Simulation summary

crystal; space group; case; method; remark; result; measured
α′-Ag3In; Pm-3m; -0.5% uniaxial strain along [111]; r²SCAN; doubtful: the k-mesh, or the interpolation on it, may be too coarse; mean atomic volume 18 Å3/atom; unstrained Ag3In (Pm-3m): volume = 17.79 Å³/atom (diffraction)
CuGaGe; P4/nmm; -; HSE06; -; calculated Eg 0.0 eV; -
TaWNb2C4; P3m1; -; PET-OMat-S (machine-learned potential); -; lowest ω_opt(Γ) (< 0 if imaginary) 85.72 cm⁻¹; -
BaCaAuAs; F-43m; -; SevenNet-l3i5 (machine-learned potential); -; "longitudinal wave velocity of the polycrystalline aggregate 2.701 km/s; transverse acoustic velocity vT in polycrystalline form 0.814 km/s; Debye characteristic temperature from elastic data 90.31 K"; -
HfGa₅; Cmmm; -; LAK; -; electronic DOS in a window of about ±0.2 eV centered on the Fermi energy 0.357 states/eV per atom; -
Ba2Sr3Pd; Immm; -2.4% biaxial strain in the (001) plane; r2SCAN+SOC; -; mean atomic volume 50 Å3/atom; -
Ba₂CdF₆; P-3m1; -; HSE06; -; calculated Eg 7.1 eV; -
ordered Hf₀.₅Zr₀.₅Pd₂; F-43m; on the lattice of HfZrNi4; TM; -; calculated Eg 0.0 eV; -